Calculations on Al1 In3 N6 Sc2 (space group P2/m, #10) with HSE06 hybrid DFT yield a calculated bandgap energy of 2.05 eV.

With Tersoff (force field), we obtain for ordered Ge0.25Si0.75 (space group Pm, #6) (-4.5% biaxial strain in the (001) plane, other dimensions held) an E_strained − E_unstrained of 65.91 meV/atom and a direction-averaged in-plane stress σip (positive for tension) of -12.44 GPa.

Experimentally, BiFeO3 (perovskite) has a saturation moment per atom of 0.01 μB (in a saturating field, 5 K, weak ferromagnetism of canted antiferromagnet, epitaxial film, SQUID magnetometry). Calculations on BiFeO3 (space group P4mm) (at 2 GPa) with rev-vdW-DF2 yield a net magnetization of 0.00 Bohr magnetons per atom.

Calculations on Nb1 O4 Ru1 (space group Cmmm, #65) with MACE-MPA-0 (machine-learned potential) yield an atomic volume of 11.7 Å^3/atom.

Calculations on ordered SnS0.5Se0.5 (space group Amm2, #38) with rVV10 yield an atomic volume of 26.9 Å^3/atom.

In experiments on In0.75Ga0.25P (P63mc), the band gap is 1.6 eV (nanostructure, 10 K, photoluminescence assigned to band-to-band emission). Calculations on ordered In0.75Ga0.25P (space group P-43m, #215) (-3% uniaxial strain along [110], other dimensions held) with r2SCAN meta-GGA yield a calculated minimum vertical band gap of 1.084 eV.

With MACE-MPA-0 (machine-learned potential), we obtain for ordered Sc0.75In0.25N (space group Pm-3m, #221) (at 5 GPa) an atomic volume of 11.5 Å^3/atom.

With GGA-PBEsol, we obtain for ilmenite-type manganese metagermanate (space group R-3, #148) (-3.6% uniaxial strain along [0001]) a calculated bandgap energy of 0.92 eV.

Calculations on Ge1 Sc2 Si1 V2 (space group P4mm, #99) with r2SCAN meta-GGA yield an atomic volume of 16.8 Å^3/atom.

Calculations on Al2 In2 P3 Sb1 (space group Cmm2, #35) (Cmm2 order) with r2SCAN meta-GGA yield a calculated bandgap energy of 0.74 eV.

With HSE06@PBE, we obtain for As2 O6 Sr1 (space group P-31m, #162) a calculated minimum vertical band gap of 5.241 eV.

With AM05, we obtain for ordered Ti0.5Hf0.5C (space group P4/mmm, #123) an average DOS within approximately ±0.2 eV of the Fermi level of 0.152 states/eV per atom and an average Fermi velocity of 5.110 10⁵ m/s.

Calculations on N2 Zr1 (space group Fm-3m, #225) (at 6 GPa) with PW91 yield a calculated bandgap energy of 0.00 eV.

With PBE+D3(BJ), we obtain for S1 Te1 W1 (space group P6_3mc, #186) a calculated bandgap energy of 0.50 eV.

Calculations on CuAlW2O8 (space group P2) with DFT-LDA yield an atomic volume of 10.1 Å^3/atom.

In experiments on Si3N4 (P63/m) at ambient pressure, the volume is 10.39 Å³/atom (200 K, diffraction). Calculations on Si3N4 (trisilicon tetranitride) (space group P6_3/m, #176) (at 20 GPa, started as P63) with PET-MAD-S 1.6 (machine-learned potential) yield an atomic volume of 9.7 Å^3/atom.

Calculations on ZnSiN2 (zinc silicon nitride) (space group P3m1, #156) with GGA-PBE (remark: without LO-TO splitting) yield a highest Γ-point phonon frequency of 985 cm^-1.

In experiments on Ni20B6Sn3 (Fm-3m), the volume is 10.26 Å³/atom (diffraction). With GGA-PBEsol, we obtain for Ni20B6Sn3 (space group Fm-3m) an atomic volume of 10.1 Å^3/atom.

With GGA-PBE, we obtain for LiBi (space group P4/mmm) (at 4 GPa) (remark: doubtful) an average DOS within approximately ±0.2 eV of the Fermi level of 0.296 states/eV per atom.

With PBE+U, we obtain for B2 Ni2 O7 Sr1 (space group C2, #5) a largest local magnetic moment (spin contribution) of 2.060 μ_B.

With r2SCAN meta-GGA, we obtain for Co1 Mn1 Pt1 (space group I4mm, #107) (on the lattice of MnCoNi) a net magnetization of 0.00 Bohr magnetons per atom.

With r2SCAN meta-GGA, we obtain for Al2 Ga1 In1 N12 Sc8 (space group P-1, #2) (-3% biaxial strain in the (001) plane) a lowest q = 0 optical phonon frequency ν_opt (minus sign if imaginary) of 141.6 cm^-1.

With optB88-vdW, we obtain for SnF4 (stannic fluoride) (space group I4/mmm, #139) (at 2 GPa) (remark: doubtful) a harmonic average of the effective mass of holes over crystal directions of 3.106 mₑ.

Calculations on Al5 N6 Sc1 (space group C2/m, #12) with DFT-LDA yield a calculated minimum vertical band gap of 3.128 eV.